DFT results

Within DFT-r2SCAN, Re$_{2}$CuGa (space group P4/mmm, no. 123) is found to have a volume of 13.5 Å³ per atom.
Within DFT-PBEsol, niccolite (NiAs) is found to have a density of states within about 0.2 eV of the Fermi level of 0.549 states/eV per atom, a mean Fermi velocity of 5.812 10⁵ m/s and a melting point of 1182 K. When it is measured, the melting point is 1241 K.
Within MACE-MPA-0 (machine-learned potential), LaN (space group P6$_{3}$mc, no. 186) (in the AcN lattice) is found to have an elastic constant C44 of 27.89 GPa, a Poisson's ratio (Hill average) of 0.344, a longitudinal speed of sound in a polycrystal of 4.014 km/s, a transverse speed of sound in a polycrystal of 1.959 km/s and an elastic Debye temperature of 223.9 K. Experiment gives unstrained LaN (B1, Fm-3m) a Debye temperature of 300 K (calorimetric, computed per mole of metal atoms only, low-temperature specific heat).
Mg$_{4}$ScCrO$_{7}$ (space group P6$_{3}$/mmc, no. 194) was studied in PBE+U, where its formation energy equals -3.00 eV per atom.
Within PET-OMat-S (machine-learned potential), Fe$_{3}$TlTe$_{3}$ (space group P6$_{3}$/m, no. 176) is found to have a volume of 24.2 Å³ per atom. When it is measured, the volume is 22.84 Å³/atom (diffraction).
Within PBE0@PBE, Mo4SSe5Te2 (space group P3m1) (P3m1 order with 15% unlike pairs) is found to have a theoretical band gap of 1.45 eV.
A free-standing 2D crystal of InGaS$_{2}$ was studied in DFT-PBE, where its mean in-plane Young's modulus of the sheet equals 63.13 N/m.
Within DFT-PBEsol, CaZnO2 (space group P-6m2) is found to have an elastic constant C13 of 68.87 GPa, an elastic constant C33 of 217.6 GPa, an elastic constant C44 of 62.78 GPa and a Poisson's ratio (Hill average) of 0.356.
Pb$_{3}$HfZr$_{2}$O$_{9}$ (space group P3m1, no. 156) was studied in HSE06@PBE, where its theoretical smallest direct gap equals 4.097 eV.
Cu2GaInSe4 (space group I-4) (-1.2% biaxial strain in the (001) plane) was studied in DFT-r2SCAN, where its theoretical smallest direct gap equals 0.327 eV.
AlIn3O6 (space group R3) was studied in SevenNet-l3i5 (machine-learned potential), where its elastic constant C44 equals 66.67 GPa, its Poisson's ratio (Hill average) equals 0.310, its longitudinal speed of sound in a polycrystal equals 6.323 km/s, its transverse speed of sound in a polycrystal equals 3.319 km/s and its elastic Debye temperature equals 483.4 K.
MnFe$_{2}$Co (space group P3m1, no. 156) was studied in SCAN (remark: doubtful: it includes the strain energy of another functional's geometry), where its formation energy equals 0.38 eV per atom.
ZrHf2Si2Ge (space group Cmmm) (at 15 GPa) was studied in DFT-PBE, where its lattice constant a equals 3.834 Å, its lattice constant b equals 4.524 Å, its lattice constant c equals 11.34 Å, its density equals 9.744 g/cm³, its mean distance to the nearest neighbour equals 2.674 Å and its mean distance from the Hf site to its 12 nearest neighbours equals 2.870 Å.
MgZn$_{4}$S$_{5}$ (space group R3m, no. 160) (P = 16 GPa) was studied in DFT (LDA), where its change in volume equals -13.49 %.
Within DFT-PBEsol, Na$_{2}$CoGaO$_{4}$ (space group C2/m, no. 12) is found to have a bulk modulus of 137 GPa.
Within MACE-MPA-0 (machine-learned potential), Ta2Mo4CN5 (space group P3m1) (+1% biaxial strain in the (0001) plane) is found to have a volume of 10.6 Å³ per atom.